Computed values

| crystal | space group | system | method | result | experiment |
|---|---|---|---|---|---|
| SnNbO<sub>3</sub>F(100) | No. 33 | - | r2SCAN | surface energy 0.46 J/m^2 | - |
| aluminum telluride | No. 12 | spin-unpolarized | r²SCAN+rVV10 | calculated density 4.36 g/cm³; energy of cohesion 3.50 eV/atom | Al2Te3 (phase not stated): density 4.5 g/cm³ (300 K), cohesive energy 3.36 eV per atom (heats of formation) |
| Cs<sub>3</sub>Mn<sub>3</sub>InAsF<sub>9</sub> | No. 121 | - | r2SCAN | largest altermagnetic splitting between spin-up and spin-down bands 0.49 eV; average altermagnetic (AM) splitting of opposite-spin bands 0.146 eV; energy of the lowest non-altermagnetic order relative to the lowest altermagnetic order 0.7 meV per magnetic atom | - |
| MnNbN(001) | No. 129 | - | PBEsol | surface energy 1.20 J/m^2 | - |
| rhombohedral MoFeMn2O6 | R3 | - | r²SCAN+U | calculated density 5.36 g/cm³; decomposition energy ΔE<sub>d</sub> (compound minus competing phases) 48 meV/atom | - |
| LaGa<sub>3</sub>O<sub>6</sub> | No. 14 | - | r2SCAN | calculated density 6.01 g/cm³; decomposition energy ΔE<sub>d</sub> (compound minus competing phases) 3 meV/atom; energy of cohesion 5.47 eV/atom | - |
| PtSc<sub>2</sub>ZrO<sub>6</sub> | No. 8 | - | r2SCAN | heat of formation -3.09 eV/atom | - |
| anti-PbCl2-type cesium selenide | - | - | HSE06 | calculated minimum direct band gap 2.76 eV | - |
| wurtzite ZnTe | P63mc | - | r²SCAN+rVV10 | heat of formation -0.53 eV/atom | ZnTe (F-43m): formation enthalpy -28.1 kcal/mol (298 K) |
| SrFe8In4V2O24 | P-3m1 | - | r²SCAN+U | max. atomic moment 3.86 Bohr magnetons; magnetic polarization J 0.00 T; E(lowest non-FM order) − E(FM) -186 meV per magnetic atom | - |
| AlSbSiO<sub>6</sub> | No. 102 | - | r²SCAN+rVV10 | heat of formation -2.56 eV/atom | - |
| CsNi4As7 | R-3 | - | r2SCAN | calculated density 4.75 g/cm³; decomposition energy ΔE<sub>d</sub> (compound minus competing phases) 85 meV/atom; energy of cohesion 3.54 eV/atom | - |
| As2Se3 | R-3m | - | r²SCAN+rVV10 | mean atomic volume 23.1 Å3/atom | As2Se3 (P21/c): volume 25.93 Å³/atom (diffraction) |
| LiAl(CO<sub>3</sub>)<sub>2</sub>·10H<sub>2</sub>O | No. 2 | - | r²SCAN+rVV10 | bulk modulus B<sub>0</sub> 25 GPa | - |
| GaC | No. 164 | - | r²SCAN+rVV10 | calculated density 5.51 g/cm³; decomposition energy ΔE<sub>d</sub> (compound minus competing phases) 574 meV/atom; energy of cohesion 4.80 eV/atom; total DOS at the Fermi energy 0.22 per eV per atom | - |
| PtTe(0001) | No. 166 | - | r2SCAN | electron work function 4.73 eV | - |